Computed values

r²SCAN gives ordered Ba0.5Sr0.5ZrO3 (space group P4/mmm) (strained +1.8% in shear between [100] and [001]) a computed bandgap of 3.71 eV.
PBEsol predicts that NaZnP (space group P4/nmm) (uniaxial strain ∥ [001]: +1.5%) (remark: without LO-TO splitting) has a top zone-centre optical mode of 292 1/cm.
PBE predicts that HfGeTi2O8 (space group P2) has an enthalpy of formation of -2.76 eV per atom.
PBEsol predicts that AgLiCl2 (space group R-3m) has a crystallographic density D_x of 4.179 g cm⁻³, a ⟨d_NN⟩ of 2.608 Å, a lattice parameter a of 3.720 Å, a unit-cell edge length c of 18.47 Å and a Li-site bond length averaged over the 6 nearest neighbours of 2.571 Å.
LDA predicts that HfTa3 (space group P-6m2) has a DOS within ~0.2 eV of E_F of 1.254 states/eV per atom and a Fermi velocity averaged over the Fermi surface of 3.990 10⁵ m/s.
SevenNet-l3i5 (machine-learned potential) gives RuCoNiSi6 (space group I4mm) an enthalpy of formation of -0.44 eV per atom.
LDA gives WMoSe2Te2 (space group P-6m2) (remark: doubtful) a hole effective mass (harmonic mean over directions) of 0.984 m_0.
PBEsol+D3(BJ) predicts that ordered In0.5Al0.5Sb (space group P3m1) has a m_e* of 0.03 m_0.
r²SCAN predicts that Ruddlesden-Popper Sr2ZrO4 (space group I4/mmm) has a computed direct band gap of 3.888 eV.
PET-MAD-S 1.6 (machine-learned potential) predicts that ordered TlBr0.5I0.5 (space group P4/mmm) has an enthalpy of formation of -0.98 eV per atom.
PBEsol gives Ga4Al4N7P (space group Cm) (+2.4% biaxial strain in (010), no Poisson relaxation) a total energy per atom referenced to zero strain of 16.35 meV/atom and an average in-plane stress (tensile positive) of 8.896 GPa.
rev-vdW-DF2 predicts that Cd2Ga2O5 (space group P-3m1) has a V/N of 11.9 Å3/atom.
PBEsol gives Zn2AsF (space group R3m) (at p = 10 GPa) a volumetric strain of -13.63 %.
PBEsol gives MnFeTi4O8 (space group F-43m) (under biaxial strain of +1% in the (001) plane) a crystallographic density D_x of 4.738 g cm⁻³, a ⟨d_NN⟩ of 1.984 Å, a shortest bond length from Ti to its first coordination sphere of 2.028 Å, a distance from Ti to its farthest first-shell neighbor of 2.045 Å and a relative change in the (001) interplanar spacing of -1.396 %.
PBEsol gives ordered In0.5Ga1.5NAs (space group Pm) (under biaxial strain of +0.75% in the (001) plane) a V/N of 17.5 Å3/atom.
PBE predicts that InGaAsSb (space group Pm) (+4.5% shear strain between [100] and [010]) has a ⟨d_NN⟩ of 2.609 Å, a shortest bond length from In to its first coordination sphere of 2.653 Å and a distance from In to its farthest first-shell neighbor of 2.827 Å.
PBE predicts that GeSc2S2Te2 (space group I-4m2) (remark: doubtful: the gap is so narrow that the bands may be crossed or inverted) has a computed direct band gap of 0.314 eV.
PBE gives ZrMo3Fe3Sn6 (space group Cmm2) a magnetic moment of 0.59 μB per atom.
LDA predicts that PdPt3Te4 (space group Cm) (remark: doubtful: it includes the strain energy of another functional's geometry) has an enthalpy of formation of -0.34 eV per atom.
r²SCAN predicts that Ba4Bi3 (space group I-43d) (+1.5% biaxial strain in the (111) plane, other dimensions held) has a ⟨d_NN⟩ of 3.591 Å, a shortest bond length from Ba to its first coordination sphere of 3.589 Å and a distance from Ba to its farthest first-shell neighbor of 4.146 Å.
LDA predicts that α-V2O5 (space group Pmmn) (-1.5% biaxial strain in the (100) plane) (remark: doubtful: it relaxed to a cell whose proportions differ from the given one's by over 8%) has a computed direct band gap of 1.677 eV. In the lab, unstrained V2O5 (Pmmn) shows a smallest direct gap of 2.3 eV (powder, diffuse reflectance).
MACE-MPA-0 (machine-learned potential) gives CdMn2ZnTe4 (space group Pm) a modulus of rigidity (Hill average) of 13.07 GPa and an isotropic Young's modulus in the Voigt–Reuss–Hill (VRH) scheme of 35.19 GPa.
PBEsol gives PtCuIn (space group F-43m) a softest optical mode frequency at q = 0 (negative if unstable) of 116.9 1/cm.
PBE predicts that InSnO3Br (space group Pmmm) (remark: doubtful) has a DOS within ~0.2 eV of E_F of 0.123 states/eV per atom.